DFT results

Y$_2$Ni$_2$O$_5$ (space group P2$_1$) was studied in r²SCAN+U, where its theoretical density equals 5.57 g cm⁻³ and its energy above the lowest-energy combination of other phases equals 229 meV per atom.

Within DFT (r2SCAN), FeInTh$_2$PO$_5$ (space group P4/nmm) is found to have a theoretical density of 7.75 g cm⁻³, an energy above the lowest-energy combination of other phases of 102 meV per atom, a cohesive energy per atom of 6.48 eV/atom and an electronic density of states at the Fermi level N(E$_F$) of 0.02 per eV per atom.

Within r²SCAN+rVV10, VCr$_2$CoAs$_3$ (space group C2/m) (remark: the magnetic order is undecided) is found to have a max. atomic moment of 3.08 μ_B, a spontaneous magnetization of 0.00 T, an unsigned degree of spin polarisation at E$_F$ of 0.00 % and an energy of the lowest non-ferromagnetic order relative to the ferromagnetic state of -25 meV per magnetic atom.

Within DFT (r2SCAN), the (0 0 1) face of Cr$_3$GaC (space group Cmcm) is found to have a γ$_{surf}$ of 1.81 J/m2.

In the lab, Ge (Fd-3m) shows a surface energy of 1.06 J/m² ({111} implied). The (1 2 0) face of germanium (Ge) (space group P2$_1$) was studied in DFT (r2SCAN), where its γ$_{surf}$ equals 0.90 J/m2.

Within DFT (r2SCAN), the (10$\bar{1}$1) face of (NH$_4$)$_3$Ta$_3$Cl$_{10}$ (space group R$\bar{3}$m) is found to have a valence band maximum below the vacuum level of 4.17 eV.

Experimentally, NaCrTe2 (P-3m1) has a saturation moment per atom of 0.65 μB (single crystal, in a saturating field, 2 K, SQUID magnetometry). Within r²SCAN+rVV10, NaCrTe$_2$ (space group Fd$\bar{3}$m) is found to have a net magnetic moment μ of 0.75 Bohr magnetons per atom.

LaBiZnO4 (space group Pca21) was studied in r²SCAN+rVV10, where its theoretical density equals 7.39 g cm⁻³, its energy above the lowest-energy combination of other phases equals 59 meV per atom and its cohesive energy per atom equals 5.10 eV/atom.

La2FeRhTe6 (space group P-1) was studied in r²SCAN+rVV10, where its max. atomic moment equals 3.12 μ_B and its energy of the lowest non-ferromagnetic order relative to the ferromagnetic state equals -93.9 meV per magnetic atom.

Fe$_4$CoB$_3$ (space group I4/mcm) was studied in DFT (r2SCAN), where its formation energy from the elements equals -0.21 eV/atom.

HgP$_2$ (space group P$\bar{3}$m1) was studied in r²SCAN+rVV10, where its theoretical density equals 6.36 g cm⁻³ and its cohesive energy per atom equals 2.57 eV/atom.

Within r²SCAN+rVV10, CuMgAlTe$_3$ (space group P2$_1$/c) is found to have a formation energy from the elements of -0.51 eV/atom.